DFT results

1. CuMoN2 in P63/mmc: GGA-PBE magnetic moment 0.14 μ_B/atom
2. suzukiite (BaVSi2O7): PBE+U magnetic moment 0.09 μ_B/atom
3. rhombohedral NdLa in R-3m, +0.75% biaxial strain in the (0001) plane: GGA-PBEsol magnetic moment 2.05 μ_B/atom
4. cubic perovskite KCrF3, at 2 GPa: LDA magnetic moment 0.80 μ_B/atom
5. tetragonal Fe4CoPt5 in P4/mmm: r²SCAN magnetic moment 1.62 μ_B/atom
6. cubic AuMn in Pm-3m: GGA-PBE magnetic moment 0.00 μ_B/atom
7. ScNi6Si6 in P6/mmm: GGA-PBE magnetic moment 0.00 μ_B/atom
8. tetragonal MnFeCo2 in P4mm, -0.5% uniaxial strain along [100]: WC (remark: doubtful) magnetic moment 0.75 μ_B/atom
9. tetragonal Ba2MnMoO6 in P4/mmm: GGA-PBEsol magnetic moment 0.31 μ_B/atom
10. monoclinic KCrAs2O7 in C2: r²SCAN magnetic moment 0.27 μ_B/atom
11. orthorhombic Mn2In2Al in Cmce: GGA-PBE magnetic moment 1.03 μ_B/atom
12. L12-ordered Fe3Pt, +2.4% biaxial strain in the (001) plane, other dimensions held: GGA-PBEsol magnetic moment 2.14 μ_B/atom [measured: unstrained Fe3Pt (Cu3Au type, Pm-3m): saturation moment per atom 2.24 μB (0 K, ordered state)]
13. orthorhombic MgMn2O4 in Cmc2_1: WC magnetic moment 0.00 μ_B/atom [measured: MgMn2O4 (phase not stated): saturation moment per atom 0.029 μB (4.2 K, approximate)]
14. B20 MnSi in P2_13, -0.75% biaxial strain in the (001) plane: r²SCAN magnetic moment 0.95 μ_B/atom [measured: unstrained MnSi (cubic B20, P213): saturation moment per atom 0.2 μB (single crystal, SQUID magnetometry)]
15. monoclinic RbNiSn3O8 in Cm: r²SCAN magnetic moment 0.08 μ_B/atom
16. Fe2AsI, freestanding sheet: GGA-PBE magnetic moment 1.33 μ_B/atom
17. hexagonal TmLa in P-6m2: GGA-PBE magnetic moment 0.56 μ_B/atom
18. Gd4Rh9Si5 in R-3m: PBE+U magnetic moment 1.59 μ_B/atom
19. tetragonal TaNb2MoCo8 in P-4m2: TPSS magnetic moment 0.33 μ_B/atom
20. hexagonal V2WMoS8 in P-6m2, -1.5% biaxial strain in the (0001) plane: rev-vdW-DF2 magnetic moment 0.10 μ_B/atom
21. tetragonal Fe7CoNi6 in P4/mmm, +2.4% uniaxial strain along [001], other dimensions held: GGA-PBEsol magnetic moment 1.61 μ_B/atom
22. monoclinic Co3Ni4Ag in P2/m, on the lattice of Co3Ni4Cu: GGA-PBE magnetic moment 0.95 μ_B/atom
23. hexagonal Fe3Sn, +1% biaxial strain in the (0001) plane, other dimensions held: GGA-PBE magnetic moment 1.76 μ_B/atom [measured: unstrained Fe3Sn (P63/mmc): saturation moment per atom 1.7 μB (single crystal, 2 K, SQUID magnetometry)]
24. monoclinic VCl2 in C2/m, +3% shear strain between [010] and [001]: PBE+D3(BJ) magnetic moment 0.00 μ_B/atom
25. hexagonal MnAs in P6_3/mmc: GGA-PBE magnetic moment 1.25 μ_B/atom [measured: saturation moment per atom 1.7 μB (hexagonal NiAs-type, single crystal, 0 K, magnetization)]
26. tetragonal Pb2ZrRuO6 in P4/mmm: PW91 magnetic moment 0.15 μ_B/atom
27. hexagonal Fe3AuC2 in P6/mmm: GGA-PBE magnetic moment 0.22 μ_B/atom
28. cubic Mn2Sn2O7 in Fd-3m: r²SCAN magnetic moment 0.73 μ_B/atom
29. V2FeO6, freestanding sheet: vdW-DF-cx magnetic moment 0.49 μ_B/atom
30. tetragonal MnGa2Se4 in I-42m: HSE magnetic moment 0.00 μ_B/atom
31. trigonal RhCo in P3m1: LDA (remark: not the ground state) magnetic moment 0.86 μ_B/atom
32. monoclinic Fe3Pt2Ni5 in C2/m: GGA-PBEsol magnetic moment 1.21 μ_B/atom